{"formula": "AgHg2InTe4", "sg": "Pmn21", "xc": "r2SCAN+rVV10", "shear modulus [GPa]": 13, "E [GPa]": 35}
{"formula": "barium monoferrite (BaFe2S4)", "xc": "r2SCAN", "shear modulus [GPa]": 17, "E [GPa]": 42}
{"formula": "δ-AlO(OH)", "sg": "Pmn21", "xc": "r2SCAN+rVV10", "shear modulus [GPa]": 152, "E [GPa]": 355, "experiment": "shear modulus 145.2 GPa (single crystal, Brillouin scattering)"}
{"formula": "Fe32O35", "sg": "P1", "xc": "r2SCAN+U", "shear modulus [GPa]": 56, "E [GPa]": 149}
{"formula": "Mg2NiTi5N8", "sg": "C2/m", "xc": "r2SCAN", "shear modulus [GPa]": 105, "E [GPa]": 274}
{"formula": "Y3HfO(OH)11", "sg": "P1", "xc": "r2SCAN+rVV10", "shear modulus [GPa]": 35, "E [GPa]": 93}
{"formula": "ZrNSe", "sg": "P21/m", "xc": "r2SCAN+rVV10", "shear modulus [GPa]": 27, "E [GPa]": 67}
{"formula": "Hf4CoPd5Sn4", "sg": "P-42m", "xc": "PBEsol", "shear modulus [GPa]": 44, "E [GPa]": 121}
{"formula": "CoAlS3", "sg": "Pnma", "xc": "r2SCAN", "shear modulus [GPa]": 29, "E [GPa]": 72}
{"formula": "Sc3S4", "sg": "Cmmm", "xc": "r2SCAN", "shear modulus [GPa]": 55, "E [GPa]": 134}
{"formula": "Sr5GeSb2", "sg": "Pnma", "xc": "r2SCAN+rVV10", "shear modulus [GPa]": 21, "E [GPa]": 52}
{"formula": "CaAl2O4", "sg": "Cmcm", "xc": "r2SCAN", "shear modulus [GPa]": 122, "E [GPa]": 304}
{"formula": "MgSnAsP", "sg": "I212121", "xc": "r2SCAN+rVV10", "shear modulus [GPa]": 27, "E [GPa]": 70}
{"formula": "NaRaP", "sg": "P63/mmc", "xc": "r2SCAN", "shear modulus [GPa]": 23, "E [GPa]": 57}
{"formula": "WReN2", "sg": "P-3m1", "xc": "r2SCAN", "shear modulus [GPa]": 218, "E [GPa]": 552}
{"formula": "LiTi2Co2Rh4InSn2", "sg": "I4/mmm", "xc": "PBEsol", "shear modulus [GPa]": 68, "E [GPa]": 180}
{"formula": "Ti2C", "sg": "Fd-3m", "xc": "r2SCAN", "shear modulus [GPa]": 81, "E [GPa]": 206}
{"formula": "U2Os3Si", "sg": "P63/mmc", "xc": "r2SCAN", "shear modulus [GPa]": 46, "E [GPa]": 129}
{"formula": "Ni3O4", "sg": "C2/m", "xc": "r2SCAN+U", "shear modulus [GPa]": 58, "E [GPa]": 159}
{"formula": "Mn3Ge7", "sg": "Im-3m", "xc": "r2SCAN", "shear modulus [GPa]": 23, "E [GPa]": 64}
{"formula": "Sc3HfFePd3Sb4", "sg": "R3m", "xc": "r2SCAN+rVV10", "shear modulus [GPa]": 57, "E [GPa]": 147}
{"formula": "Li3Co4Ni3Ga8", "sg": "Cmmm", "xc": "r2SCAN", "shear modulus [GPa]": 56, "E [GPa]": 144}
{"formula": "PbIn2S4", "sg": "Pnma", "xc": "r2SCAN", "shear modulus [GPa]": 28, "E [GPa]": 74}
{"formula": "Cd4Zn7CoMo12O48", "sg": "P1", "xc": "r2SCAN+U", "shear modulus [GPa]": 35, "E [GPa]": 98}
{"formula": "MoB2O6", "sg": "Cm", "xc": "r2SCAN", "shear modulus [GPa]": 19, "E [GPa]": 46}
{"formula": "NiTh4N3", "sg": "Cmcm", "xc": "r2SCAN", "shear modulus [GPa]": 70, "E [GPa]": 181}
{"formula": "Mg2MnNi2Ga", "sg": "C2", "xc": "r2SCAN", "shear modulus [GPa]": 55, "E [GPa]": 138}
{"formula": "Y2MgCo5Ni4", "sg": "Cm", "xc": "r2SCAN", "shear modulus [GPa]": 42, "E [GPa]": 114}
{"formula": "Mg3CrN4", "sg": "Pmn21", "xc": "r2SCAN", "shear modulus [GPa]": 60, "E [GPa]": 156}
{"formula": "CdGa2Bi2Se", "sg": "P63mc", "xc": "r2SCAN+rVV10", "shear modulus [GPa]": 22, "E [GPa]": 56}
{"formula": "6H-BaTiHO2", "xc": "r2SCAN", "shear modulus [GPa]": 65, "E [GPa]": 164}
{"formula": "Ti2Si2O7", "sg": "C2/c", "xc": "r2SCAN+U", "shear modulus [GPa]": 68, "E [GPa]": 180}